First-principles data

| Crystal | Symmetry | Case | Method | Remark | Result | experimental value |
|---|---|---|---|---|---|---|
| SnSSe | - | sheet | GLLB-SC | - | electron effective mass m* 0.37 m₀ | - |
| NiPtSi2 | Pmn2_1 | - | DFT-PBEsol | - | lattice parameter along the a axis 3.499 angstrom; lattice parameter b 5.340 angstrom; c lattice constant 5.754 angstrom; ρ 9.572 g/cm^3; mean nearest-neighbour (NN) spacing 2.345 angstrom; minimum distance from Ni to its nearest neighbors 2.348 angstrom | - |
| MgO | F-43m | - | PBE0 | - | calculated energy band gap 5.77 eV | MgO (Fm-3m): band gap = 7.8 eV |
| AlGaLa2Se6 | P4/mmm | - | DFT-PBEsol | - | cell volume per atom 23.6 Å³ per atom | - |
| ordered HgSe0.75S0.25 | P-43m | - | rev-vdW-DF2 | without LO-TO splitting | maximum zone-center phonon frequency (no LO-TO splitting) 225 1/cm | - |
| rock-salt SnTe | Fm-3m | - | DFT-PBE | - | isotropic aggregate V_P 3.516 km/s; aggregate shear-wave velocity V_S 2.093 km/s; Debye temperature (elastic) 215.7 K | longitudinal speed of sound = 3250 m/s (ultrasonic pulse echo), transverse speed of sound = 1750 m/s (ultrasonic pulse echo), Debye temperature = 150 K (rock salt, 300 K) |
| Sn4Co6ScGe2 | P6/mmm | - | DFT-PBE | - | cell volume per atom 15.1 Å³ per atom | - |
| BiCd2AsTe6 | P31m | - | revPBE | - | electronic density of states near the Fermi level (within about 0.2 eV) 0.588 states/eV per atom | - |
| hcp Ru | - | - | optB86b-vdW | - | electronic density of states near the Fermi level (within about 0.2 eV) 0.788 states/eV per atom; average v_F 6.870 10⁵ m/s | - |
| FeCoLuO4 | R3m | - | DFT-PBE | - | ρ 6.874 g/cm^3; mean nearest-neighbour (NN) spacing 2.014 angstrom; lattice parameter along the a axis 3.435 angstrom; c lattice constant 25.08 angstrom; mean distance between the iron site and the 5 closest atoms 2.005 angstrom | - |
| AlIn2Cu3O6 | C2/m | +4.5% [001] uniaxial strain | PBEsol+D3 | - | electron effective mass m* 0.48 m₀ | - |
| CaH4ZnO4 | - | sheet | optB88-vdW | - | ionization potential 4.73 eV | - |
| ordered Hf0.75Zr0.25S2 | Cmmm | - | SevenNet-l3i5 (machine-learned potential) | - | cell volume per atom 20.1 Å³ per atom | - |
| TiSi2TaC4 | P3m1 | under biaxial strain of -1.6% in the (11-20) plane | DFT-PBE | - | lattice parameter along the a axis 3.180 angstrom; c lattice constant 10.74 angstrom; ρ 5.801 g/cm^3; mean nearest-neighbour (NN) spacing 1.932 angstrom; minimum distance from Ti to its nearest neighbors 1.981 angstrom; largest Ti–ligand distance in the first coordination shell 2.089 angstrom | - |
| Ge4S2SeTe | Pm | - | rev-vdW-DF2 | - | calculated energy band gap 0.71 eV | - |
| In5GaSbBi5 | Pmm2 | - | revPBE+D3(BJ) | - | electronic density of states near the Fermi level (within about 0.4 eV) 0.345 states/eV per atom | - |
| B6N5Sb | R32 | - | HSE06@PBE | - | calculated energy band gap 1.45 eV | - |
| ordered In0.6Ga0.4P | R3m | under biaxial strain of -1.5% in the (0001) plane | DFT (LDA) | - | electron effective mass m* 0.07 m₀ | - |
| Pt2AlCu9 | P4/mmm | - | MACE-MPA-0 (machine-learned potential) | - | heat of formation -0.15 eV per atom | - |
| CoRu7 | Im-3m | - | MACE-MPA-0 (machine-learned potential) | without LO-TO splitting | maximum zone-center phonon frequency (no LO-TO splitting) 203 1/cm | - |
| Hf2TiMoC4 | C2/m | -1.5% uniaxial strain along [010], other dimensions held | WC | - | electronic density of states near the Fermi level (within about 0.2 eV) 0.347 states/eV per atom | - |
| fcc Zr | - | - | DFT-PBEsol | - | cell volume per atom 22.3 Å³ per atom | Zr (Im-3m): volume = 23.72 Å³/atom (diffraction) |
| Ni2Pt2GeSi | P-6m2 | - | DFT-PBE | - | electronic density of states near the Fermi level (within about 0.2 eV) 0.628 states/eV per atom | - |
| TaZr2TiSe8 | C2/m | under biaxial strain of -0.75% in the (100) plane | PBE+D3(BJ) | - | lattice parameter along the a axis 24.91 angstrom; lattice parameter b 3.570 angstrom; c lattice constant 6.185 angstrom; ρ 6.501 g/cm^3; mean nearest-neighbour (NN) spacing 2.620 angstrom; minimum distance from Se to its nearest neighbors 2.575 angstrom | - |